Calculated properties

When RuAl (Pm-3m) is measured, the volume is 13.39 Å³/atom (diffraction). When B2 RuAl in Pm-3m is calculated with r2SCAN+rVV10, the mean atomic volume is 13.2 A^3/atom.

When CdSnSSe in #123 (at 4 GPa) is calculated with PBEsol, the mean atomic volume is 21.8 A^3/atom.

We ran PBE on Ni4Ag3In3 in #10 (+2.25% biaxial strain in the (100) plane) and found that its mean atomic volume is 17.9 A^3/atom.

We ran PET-OMat-S (machine-learned potential) on ordered Mg0.125Zn0.875O in #6 (+1.6% biaxial strain in the (010) plane) and found that its mean atomic volume is 12.6 A^3/atom.

When BaPbTi2O6 in #107 is calculated with revTPSS, the mean atomic volume is 12.6 A^3/atom.

In the lab, unstrained CdSe (P63mc) shows a volume of 28.05 Å³/atom (diffraction). We ran PBEsol on wurtzite CdSe (-1.5% uniaxial strain along [0001]) and found that its mean atomic volume is 27.9 A^3/atom.

We ran PET-OMAD-S (machine-learned potential) on BaInP in #109 (at 1.5 GPa) and found that its mean atomic volume is 27.8 A^3/atom.

We ran SevenNet-l3i5 (machine-learned potential) on In4P2AsN in R3m and found that its mean atomic volume is 24.2 A^3/atom.